DFT results

- NaU2Br6 [P-3]: r²SCAN+rVV10 bulk modulus 37 GPa
- Tl2SnF6 [P-3m1, No. 164]: r²SCAN+rVV10 bulk modulus 39 GPa
- LiGaGe [P63mc]: r²SCAN+rVV10 bulk modulus 63 GPa
- lithium metagermanate [C2/c, No. 15]: DFT (r2SCAN) bulk modulus 138 GPa
- CsPt3Bi3 [P-3m1]: r²SCAN+rVV10 bulk modulus 32 GPa
- RbKPb2S3 [Cc]: r²SCAN+rVV10 bulk modulus 14 GPa
- Fe3CoB4 [Pmm2, No. 25]: DFT (r2SCAN) bulk modulus 258 GPa
- fluorite-type ScH2 [Fm-3m]: DFT (PBE) bulk modulus 96 GPa [experiment: bulk modulus 114 GPa]
- UNi2Al3 [P6/mmm, No. 191]: DFT (r2SCAN) bulk modulus 126 GPa [experiment: bulk modulus 150 GPa (powder, 295 K, synchrotron XRD in diamond anvil cell)]
- Sr2CdGe [Fm-3m, No. 225]: DFT (r2SCAN) bulk modulus 35 GPa
- NaTaO2(OH)2 [Fdd2]: r²SCAN+rVV10 bulk modulus 118 GPa
- Tl2NiVCl6 [Fm-3m, No. 225]: r²SCAN+rVV10 bulk modulus 48 GPa
- V2WB2P2 [P63/mmc, No. 194]: DFT (r2SCAN) bulk modulus 245 GPa
- Hf6FeGa2 [P-62m, No. 189], spin-unpolarized: DFT (r2SCAN) bulk modulus 125 GPa
- Sc2HfTe3 [R-3]: DFT (r2SCAN) bulk modulus 65 GPa
- MoBe2C2 [P63/mmc, No. 194]: DFT (PBE) bulk modulus 265 GPa